Computed values

formula	space group	method	remark	result	expt.
CuSO4	C2/c	r2SCAN	-	largest atomic moment 0.70 μB; magnetisation 0.00 T; lead of parallel spins over the best other order -2 meV per magnetic atom	CuSO4 (CuSO4 type, Pnma): ordered moment 0.8 μB (for Cu, neutron diffraction)
C38-type MnAlGe	-	r2SCAN	-	largest atomic moment 2.56 μB; magnetisation 0.62 T; size of the spin polarisation at Fermi level 45 %; lead of parallel spins over the best other order 24 meV per magnetic atom	ordered moment 1.4 μB (powder, for Mn, neutron diffraction), saturation magnetisation 0.36 T
Fe3Co3Si2	No. 115	r2SCAN	-	largest atomic moment 2.92 μB; magnetisation 1.48 T; size of the spin polarisation at Fermi level 86 %; lead of parallel spins over the best other order 289 meV per magnetic atom	Fe1.5Co1.5Si (alloy, Fm-3m): saturation moment per atom 1.405 μB (1.8 K, SQUID magnetometry)
ZrFe2Si2	No. 57	r2SCAN	-	largest atomic moment 2.21 μB; magnetisation 0.00 T; size of the spin polarisation at Fermi level 0.0 %; lead of parallel spins over the best other order -76 meV per magnetic atom	-
Cs2TiVCl6	No. 164	r2SCAN+U+rVV10	-	largest atomic moment 2.46 μB; magnetisation 0.00 T; lead of parallel spins over the best other order -1 meV per magnetic atom	-
Mn5Fe2S8	I-4m2	r2SCAN	-	largest atomic moment 4.12 μB; magnetisation 0.18 T; lead of parallel spins over the best other order -347 meV per magnetic atom	-
LiMnWCl6	No. 149	r2SCAN	the magnetic order is undecided	largest atomic moment 4.42 μB; magnetisation 0.00 T; lead of parallel spins over the best other order -28 meV per magnetic atom	-
CsCrF5	No. 62	r2SCAN+rVV10	-	largest atomic moment 1.58 μB; magnetisation 0.00 T; lead of parallel spins over the best other order -9 meV per magnetic atom	-
FeO	No. 223	r2SCAN+U	-	largest atomic moment 3.31 μB; magnetisation 0.00 T	FeO (Fm-3m): ordered moment 4.03 μB (for Fe, for the composition Fe₀.₉₉O, at 8 K, by neutron diffraction, on a powder)
Ni3O4	Fd-3m	PBE	-	largest atomic moment 1.25 μB; magnetisation 0.00 T; size of the spin polarisation at Fermi level 100 %	-
LiMnN	No. 129	r2SCAN	-	largest atomic moment 3.37 μB; magnetisation 0.00 T	-
YBr	No. 11	r2SCAN+D4	-	largest atomic moment 0.23 μB; magnetisation 0.00 T; size of the spin polarisation at Fermi level 0.0 %; lead of parallel spins over the best other order -1 meV per magnetic atom	-
MnNi	No. 62	r2SCAN	-	largest atomic moment 3.58 μB; magnetisation 0.00 T; size of the spin polarisation at Fermi level 0.0 %; lead of parallel spins over the best other order -174.4 meV per magnetic atom	-
CePt2Sn2	No. 129	PBE	-	largest atomic moment 0.93 μB; magnetisation 0.00 T; size of the spin polarisation at Fermi level 0.0 %; lead of parallel spins over the best other order -9 meV per magnetic atom	-
BaFeO2F	No. 123	r2SCAN	-	largest atomic moment 3.78 μB; magnetisation 0.00 T; lead of parallel spins over the best other order -184 meV per magnetic atom	BaFeO2F (6H hexagonal perovskite, P63/mmc): ordered moment 3.65 μB (for Fe, 300 K, neutron powder diffraction)
Fe2InCrS6	P-1	r2SCAN	the magnetic order is undecided	largest atomic moment 3.40 μB; magnetisation 0.17 T; lead of parallel spins over the best other order -258 meV per magnetic atom	-